crystal; symmetry; case; theory; remark; work function [eV]; observed
NiCu2; Fm-3m, cubic; (111) slab, d_slab = 12.7 Å; vdW-DF-cx; -; 5.2; -
CsCuCl2Br; Cmcm, orthorhombic; (100) slab, d_slab = 14.5 Å; GGA-PBEsol; -; 5.5; -
Ge2SSe; -; S_Ge^{0} (next to 1 S and 2 Se) in a sheet, 32-site supercell; GGA-PBEsol; doubtful: the k-mesh, or the interpolation on it, may be too coarse; 4.3; -
TiBr3; R-3; sheet, 1 layer; PBE+D3(BJ); -; 4.9; -
WGeSi; -; (110)-oriented film, around 9 Å in thickness; SCAN; -; 4.5; -
TiGeSi; -; (010)-oriented film, ≈9-Å-thick layer with the outermost Ge substituted by Pd, indices in the ordered crystal's lattice basis; WC; -; 4.3; -
Pt2Mo-type VNi2; Immm, orthorhombic; (001) slab, d_slab = 11.3 Å; r²SCAN; -; 5.0; -
Fe2RuPb; Fm-3m; (110) surface, 6.5 Å film; GGA-PBEsol; -; 4.4; -
ZnAl2; P-3m1, trigonal; (10-10) slab, d_slab = 14.5 Å; r2SCAN+D4; -; 4.3; -
TaVN2; P-6m2, hexagonal; (11-20) slab, d_slab = 4.3 Å; GGA-PBE; -; 3.9; -
Ti3Al; P63/mmc; (0001) surface, 4.6 Å film; GGA-PBEsol; -; 4.3; -
CoFe; -; (110)-oriented film, around 12 angstroms thick, outermost iron swapped out for aluminum; GGA-PBEsol; -; 4.7; -
Heusler LiPd2Ga; -; (110) slab, d_slab = 4.2 Å; LDA; -; 4.3; -
FeSi-type osmium monosilicide; P213, cubic; (001) slab, d_slab = 4.8 Å; HSE; -; 5.3; -
ζ-Nb4C3; -; (11-20) slab, d_slab = 6.2 Å; GGA-PBEsol; -; 3.7; -
epsilon-dititanium nitride; P42/mnm, tetragonal; (100) slab, d_slab = 7.4 Å; GGA-PBE; -; 3.3; -
NiPdGe2; Pmn21, orthorhombic; (100) slab, d_slab = 7.0 Å; optB86b-vdW; -; 4.7; -
SrSnP; -; (001) film, about 9 Å thick (on the ordered crystal's own axes), with Pb for the outermost Sn; GGA-PBEsol; -; 4.2; -
3R-MoSSe; R3m; sheet, 4 layers; WC; doubtful; 3.7; -
Hf2ZrCN2; I4/mmm, tetragonal; (001) slab, d_slab = 13.9 Å; PBE+rVV10L; -; 2.6; -
MoReS4; C2/m, monoclinic; nanosheet, 2-layer slab; LDA; -; 4.5; -
TaCo2Cu; P3m1, trigonal; (11-20) slab, d_slab = 8.0 Å; r²SCAN; doubtful; 4.3; -
bcc iron; Im-3m, cubic; (001) slab, d_slab = 7.0 Å; GGA-PBE; -; 3.5; work function 4.67 eV ((001) face)
chromium disulfide; I-42d, tetragonal; (110) slab, d_slab = 5.4 Å; LDA; doubtful: the cells may differ in a second way, such as a distortion that only some of them made, so their differences needn't come from the stated change; 6.1; -
Td-tungsten telluride; -; nanosheet, 2-layer slab; optB88-vdW; doubtful: the result may have an error that comes from the set-up or the analysis; 4.5; WTe2 (Pmn21): work function 4.9 eV ((001) face, laser ARPES)
HfSn3S4Se2Te2; -; sheet; GGA-PBE; doubtful; 5.2; -
LiMgPdHg; F-43m; (110) surface, 4.6 Å film; GGA-PBE; -; 3.7; -
Mg; -; (10-11) film, about 11 Å thick, with Li for the outermost Mg; GGA-PBE; -; 3.5; -
epsilon-FeSi-type nickel monosilicide; -; (001) slab, d_slab = 11.2 Å; LDA; -; 4.9; NiSi (Pnma): work function 4.7 eV
HfZr2N3; P-3m1, trigonal; (10-10) slab, d_slab = 11.2 Å; r²SCAN; -; 3.8; -
ScInN2; -; (110)-oriented film, ~9 Å thick ({100} of the parent cubic lattice), outermost Sc replaced by Ga; GGA-PBE; doubtful; 4.5; -
yttrium monochloride; R-3m, rhombohedral; nanosheet, 3-layer slab; PBE+D3(BJ); -; 4.8; -